1. ordered Zr₀.₅Ti₀.₅PtSi (space group P-4m2, #115), -1.6% (100) biaxial strain: r²SCAN+D3(BJ) (remark: without LO-TO splitting) highest-frequency Γ mode without LO–TO splitting 380 cm-1
2. intermetallic CaLaYAg (space group P4mm, #99): optPBE-vdW formation energy -0.15 eV per atom
3. calcium magnesium selenide (CaMg₃Se₄) (space group Cm, #8): HSEsol theoretical VBM–CBM gap 3.42 eV
4. intermetallic Cu₅Mg (space group R32, #155): SOGGA theoretical VBM–CBM gap 0.00 eV
5. ZnGeN₂ (space group R-3m, #166): PET-OMAD-S+D3(BJ) (machine-learned potential) (remark: without LO-TO splitting) highest-frequency Γ mode without LO–TO splitting 636 cm-1; vs experiment: ZnGeN2 (Pna21): highest zone-centre phonon = 785.9 cm⁻¹ (single crystal, polarized micro-Raman)
6. LaRu2SiAs (space group I4mm), +0.5% biaxial strain in the (001) plane: hybrid DFT (HSE06) electronic density of states near the Fermi level (within about 0.2 eV) 0.325 states/eV per atom
7. titanium fluoride (TiF₄) (space group Fdd2, #43): r²SCAN0 theoretical minimum direct energy gap 7.867 eV
8. ordered Sc₀.₂₅Ga₀.₅Al₀.₂₅N (space group Pmm2, #25), under uniaxial strain of +1% in the [100] direction: HSE12s theoretical minimum direct energy gap 4.135 eV
9. calcium zinc silicide (CaZnSi) (space group Cmcm, #63): vdW-DF3-opt1 electronic density of states near the Fermi level (within about 0.4 eV) 0.289 states/eV per atom
10. titanium vanadium carbide (TiV₂C₂) (space group R-3m, #166): AM05 average volume per atom 10.3 Å^3/atom
11. B₂NAs (space group Pmn2₁, #31): MACE-MPA-0 (machine-learned potential) (remark: doubtful: it relaxed to a cell whose proportions differ from the given one's by over 8%) average volume per atom 9.8 Å^3/atom
12. intermetallic Mg₄IrAgSn₂ (space group P-6m2, #187): PET-OMAD-S (machine-learned potential) formation energy -0.27 eV per atom